Calculated properties

Task: estimate the DFT (PBEsol) result for anti-CdCl2-type Cs$_2$O ((0001) biaxial strain, ε = +1%).
Answer: strain-induced change in total energy 0.438 meV per atom and average in-plane stress (tensile positive) 0.275 GPa

Task: estimate the DFT (PBE) result for SiZr$_2$NbO$_8$ (space group P$\bar{4}$m2).
Answer: cell volume per atom 11.0 Å³/atom

Q: What does DFT (PBE) give for Ag$_7$Li (space group Fm$\bar{3}$m)?
A: The cell volume per atom is 17.5 Å³/atom.

Q: What does PET-OMat-S (machine-learned potential) give for PbGaCu$_6$ (space group Pmm2) (ε_[100] = -3%, uniaxial)?
A: The strain-induced change in total energy is 3.976 meV per atom and the applied uniaxial stress (σ > 0 for tension) is -2.922 GPa.

Task: estimate the HSE06@PBE result for In$_8$Te$_2$Se$_3$S$_3$ (space group P3m1).
Answer: calculated minimum direct band gap 0.711 eV

Task: estimate the MACE-MPA-0 (machine-learned potential) result for NaKNiF4 (space group I4mm) (+2.4% biaxial strain in the (001) plane).
Answer: cell volume per atom 15.2 Å³/atom

Task: estimate the DFT (PBEsol) result for SnGe$_3$O$_8$ (space group P2).
Answer: lowest ω$_{opt}$(Γ) (< 0 if imaginary) 160.4 cm-1, mean high-frequency relative permittivity 4.656 and mean long-wavelength refractive index 2.158

Task: estimate the PET-OMat-S (machine-learned potential) result for Ta3W2Ru5 (space group P2/m).
Answer: cell volume per atom 15.6 Å³/atom

Q: What does DFT (r2SCAN) give for rock-salt AgBr (space group Fm-3m) (started as rocksalt)?
A: The VRH shear modulus G is 10.11 GPa, the Hill-averaged Young's modulus is 28.24 GPa, the elastic constant C$_{11}$ is 66.31 GPa, the elastic constant C$_{12}$ is 35.02 GPa, the elastic constant C$_{44}$ is 7.50 GPa and the VRH Poisson's ratio is 0.396.
When it is measured, the shear modulus is 8.8 GPa, the Young's modulus is 25.3 GPa, the C11 is 56.2 GPa (rock salt, single crystal), the C12 is 32.7 GPa (300 K), the C44 is 7.2 GPa (bromyrite, single crystal, 299 K) and the Poisson's ratio is 0.401 (treated as isotropic solid).

Q: What does PET-OMat-S (machine-learned potential) give for NbHf$_2$TaGe$_4$ (space group Pmmm)?
A: The lowest ω$_{opt}$(Γ) (< 0 if imaginary) is -32.62 cm-1.

Task: estimate the DFT (PBEsol) result for ReTiW$_2$S$_8$ (space group P3m1) (ε_[11$\bar{2}$0] = +1%, uniaxial).
Answer: net magnetization 0.00 μ_B/atom

Task: estimate the RPBE result for NbHfCN (space group P2$_1$/m).
Answer: average DOS within approximately ±0.4 eV of the Fermi level 0.327 states/eV per atom

Q: What does BLYP give for WO$_3$ (space group Pm$\bar{3}$m)?
A: The cell volume per atom is 14.5 Å³/atom.
Measurements on WO3 (P21/c) find a volume of 13.24 Å³/atom (diffraction).

Task: estimate the r²SCAN+rVV10 result for Nb$_2$SSe$_3$ (space group P3m1).
Answer: calculated band-gap energy 0.00 eV

Task: estimate the DFT (PBEsol) result for vacancy-ordered double perovskite WRb$_2$Cl$_6$.
Answer: enthalpy of formation -1.41 eV atom⁻¹
Experiment gives WRb2Cl6 (Fm-3m) a formation enthalpy of -1429 kJ/mol (single crystal, 298 K).

Q: What does PET-MAD-S 1.6 (machine-learned potential) give for Li$_2$AuF$_3$ (space group I4/mmm) (remark: doubtful: it relaxed to a cell whose proportions differ from the given one's by over 8%)?
A: The lowest ω$_{opt}$(Γ) (< 0 if imaginary) is -182.6 cm-1.

Task: estimate the DFT (r2SCAN) result for scheelite ThGeO$_4$ ((001) biaxial strain, ε = +1.5%).
Answer: strain-induced change in total energy 5.498 meV per atom and average in-plane stress (tensile positive) 4.537 GPa

Task: estimate the DFT (r2SCAN) result for Ni (space group Fm-3m).
Answer: average DOS within approximately ±0.2 eV of the Fermi level 1.263 states/eV per atom, mean carrier speed at the Fermi energy 3.464 10⁵ m/s, near-E$_F$ spin polarization -77.60 % and maximum local spin moment 0.758 μB
Experimentally, it has an ordered moment of 0.62 μB (for Ni, neutron scattering).

Task: estimate the DFT (LDA) result for TaWS2Se2 (space group P3m1) (at 2 GPa).
Answer: cell volume per atom 18.2 Å³/atom

Task: estimate the DFT (r2SCAN) result for RhNiCuAl3 (space group Amm2).
Answer: enthalpy of formation -0.70 eV atom⁻¹

Task: estimate the DFT (r2SCAN) result for Ru$_2$Bi$_2$O$_7$ (space group Fd$\bar{3}$m).
Answer: cell volume per atom 12.4 Å³/atom

Task: estimate the PET-OMAD-S+D3(BJ) (machine-learned potential) result for InCu$_2$ScO$_4$ (space group C2/m).
Answer: cell volume per atom 12.9 Å³/atom

Q: What does LAK give for Cr3MnSi4 (space group R3) (-1.6% biaxial strain in the (0001) plane) (remark: doubtful)?
A: The maximum local spin moment is 2.070 μB.

Q: What does DFT (PBE) give for AlScBi$_2$O$_6$ (space group P4/mmm)?
A: The electron band mass is 0.17 mₑ.

Task: estimate the PBE+U result for VCdTlF$_6$ (space group P4$_2$nm).
Answer: maximum local spin moment 1.900 μB

Task: estimate the DFT (PBE) result for beta-Li$_3$Sb ((111) biaxial strain, ε = +1.2%).
Answer: electron band mass 0.36 mₑ

Task: estimate the DFT (PBEsol) result for SiGe (space group I$\bar{4}$m2) (uniaxial strain ∥ [110]: +3%, transverse dimensions constant).
Answer: strain-induced change in total energy 7.678 meV per atom and applied uniaxial stress (σ > 0 for tension) 3.957 GPa

Q: What does DFT (r2SCAN) give for ZnCdMg$_2$O$_4$ (space group Pm)?
A: The calculated band-gap energy is 1.61 eV.

Q: What does SCAN give for AuCu3-type In$_3$Sc?
A: The average DOS within approximately ±0.2 eV of the Fermi level is 0.451 states/eV per atom and the mean carrier speed at the Fermi energy is 6.194 10⁵ m/s.

Task: estimate the HSE06@PBE result for KTaF6 (space group P42/mcm) (on the lattice of KBiF6).
Answer: calculated band-gap energy 8.94 eV

Q: What does DFT (r2SCAN) give for PdFe (space group R$\bar{3}$m)?
A: The cell volume per atom is 13.8 Å³/atom.

Q: What does HSE06@PBE give for Cd$_3$SeTe$_2$ (space group I$\bar{4}$m2) (uniaxial strain ∥ [100]: -3.6%, transverse dimensions constant)?
A: The calculated band-gap energy is 1.24 eV.